DFT results

## BiBr3 (bismuth tribromide) (Immm)
r²SCAN+D4 results
cell volume per atom: 35 Å3/atom
experimental value: BiBr3 (C2/m): volume = 36.37 Å³/atom (diffraction)

## CaGeN2 (Pna21)
LDA results
cell volume per atom: 13 Å3/atom

## Sc4N3S (P63/mmc)
r2SCAN results
cell volume per atom: 13 Å3/atom

## AgLiTe (Pnma)
r2SCAN results
cell volume per atom: 23 Å3/atom

## LaB3O6 (lanthanum metaborate) (C2/c)
r2SCAN results
cell volume per atom: 11 Å3/atom
experimental value: volume = 10.60 Å³/atom (diffraction)

## Na8OF3 (R-3m)
PBE results
cell volume per atom: 21 Å3/atom

## In3MgLi2 (Pmma)
r2SCAN results
cell volume per atom: 21 Å3/atom

## Al2CaH2 (P6/mmm)
r2SCAN results
cell volume per atom: 14 Å3/atom

## InMgLi (Pnma)
r2SCAN results
cell volume per atom: 21 Å3/atom

## YbLa3 (Pm-3m)
r2SCAN results
cell volume per atom: 36 Å3/atom

## AcLi2RbF6 (P4/mmm)
r2SCAN results
cell volume per atom: 13 Å3/atom

## RhBe (Pm-3m)
r2SCAN results
cell volume per atom: 11 Å3/atom

## SrBaNI (R-3m)
r²SCAN+rVV10 results
cell volume per atom: 29 Å3/atom

## BiCa6AsN2 (P4/mmm)
r²SCAN+rVV10 results
cell volume per atom: 22 Å3/atom

## Cu2InCrS4 (Cm)
r2SCAN results
cell volume per atom: 18 Å3/atom

## SrMg(CO3)2 (R-3)
r2SCAN results
cell volume per atom: 11 Å3/atom